Ga$_{4}$InAsSb$_{4}$ in Imm2, (100) surface, t$_{film}$ = 8.7 Å | HSE06 | average distance from each atom to its closest neighbor: 2.588 angstrom | film thickness (nucleus to nucleus): 7.259 angstrom | shortest nearest-neighbor distance: 2.431 angstrom
HfZr4NbN6 in P3m1, O substituting for N (site 5 of 6), 1 in 18 | OFR2 | DOS within ~0.4 eV of E$_{F}$: 0.349 states/eV per atom
BiAgSrSe$_{3}$ in P2$_{1}$/m | PBEsol | atomic volume: 26.5 Å³/atom
OsClBr$_{3}$ in Cc, Nb substitutional on Os, site fraction 1/6 | MACE-MPA-0 (machine-learned potential) (remark: doubtful: it includes the strain energy of another functional's geometry) | energy of substitution: -3.85 eV
BaHSI in P6$_{3}$mc | RS-DDH | theoretical largest energy gap near the Fermi level: 5.949 eV | theoretical energy separation between the highest filled and lowest empty states: 5.949 eV
CaHI, Sr substitutional on Ca in a sheet, Sr doping level: 25% | HSE12 | electron affinity χ: 2.30 eV
FeCoNi in Pnma | r²SCAN | net spin moment: 1.75 μB/atom [lab value: Fe0.3333Co0.3333Ni0.3333 (alloy, Fm-3m): saturation moment per atom = 1.7 μB (5 K, SQUID magnetometry)]
Pd$_{4}$Zr$_{3}$ in R$\bar{3}$, In substitutional on Pd (site 2 of 3), site fraction 1/16 | PBEsol | DOS within ~0.4 eV of E$_{F}$: 0.842 states/eV per atom
Fe$_{8}$Mn$_{3}$Si$_{5}$ in Pm$\bar{3}$m, Ge substitutional on Si (site 3 of 3), Ge doping level: 10% | PBEsol+DMFT | largest long-lived d-shell local moment in the paramagnetic state: 2.764 Bohr magnetons | highest instantaneous on-site magnetic moment of the d electrons: 3.082 Bohr magnetons
WLiRbO$_{4}$ in I$\bar{4}$ | PBEsol (remark: without LO-TO splitting) | maximum zone-center phonon frequency (no LO-TO splitting): 945 cm⁻¹
KGeO$_{6}$I in P312, neutral O-site vacancy, supercell size: 27 atoms, reference: pure elements | PBEsol | formation energy: 1.47 eV
ZnAu$_{2}$Mg$_{4}$ in R$\bar{3}$m, Sn substitutional on Zn, site fraction 1/7 | PBEsol (remark: doubtful) | energy of substitution: 0.37 eV
ordered Mg$_{0.375}$Zn$_{0.625}$S in P3m1 | B3LYP | theoretical largest energy gap near the Fermi level: 3.830 eV | theoretical energy separation between the highest filled and lowest empty states: 3.830 eV
AuKSe in Cmcm, (010) surface, t$_{film}$ = 12.2 Å | optPBE-vdW (remark: doubtful: it includes the strain energy of another functional's geometry) | surface formation energy: 0.30 J m-2
Sn$_{2}$Ca$_{2}$AsP, thin (110)-oriented layer, ca. 12 Å thick, outermost calcium exchanged for barium | HSE06 | electron work function: 2.93 eV
ordered inverse spinel TiMg$_{2}$O$_{4}$, Bi substitutional on Ti, site fraction 1/4 | HSE06 (remark: doubtful) | net spin magnetization integrated over the cell: 0.000 Bohr magnetons | maximum site-projected spin moment: 0.000 Bohr magnetons